DFT results

At the vdW-DF-cx level, Sc2HfAu (space group P4/mmm) shows a volume per atom of 20.6 A^3/atom.

At the PBEsol+DMFT level, hexagonal AuInTi (space group P63/mmc, no. 194) shows a calculated energy band gap of 0.00 eV.

According to hybrid DFT (HSE06), trigonal C2LaNY2 (space group P-3m1, no. 164) (+1% biaxial strain in the (0001) plane) has a volume per atom of 17.2 A^3/atom.

According to DFT (r2SCAN), tetragonal CaY4 (space group I4/m, no. 87) (remark: doubtful) has a phonon-limited basal-plane resistivity at 300 K of 144.4 uOhm cm, a 300 K lattice-scattering resistivity along c of 93.66 uOhm cm, a λep of 0.831 and an electron mean free path λ (300 K) of 1.325 nm.

At the SevenNet-l3i5 (machine-learned potential) level, tetragonal Cu2PdSc2 (space group I4/mmm, no. 139) (remark: without LO-TO splitting) shows a maximum zone-center phonon frequency (no LO-TO splitting) of 249 cm⁻¹.

At the DFT (r2SCAN) level, trigonal CdSe (cadmium(II) selenide) (space group P3121, no. 152) shows a volume per atom of 25.7 A^3/atom. When CdSe (P63mc) is measured, the volume is 28.05 Å³/atom (diffraction).

According to r2SCAN+rVV10, orthorhombic Hf3InIr6Mg2 (space group Immm, no. 71) has an electronic density of states near the Fermi level (within about 0.4 eV) of 0.240 states/eV per atom.

According to DFT (r2SCAN), rhombohedral CdIn2O6Zn2 (space group R3m, no. 160) (+3% biaxial strain in the (11-20) plane) (remark: without LO-TO splitting) has a maximum zone-center phonon frequency (no LO-TO splitting) of 697 cm⁻¹.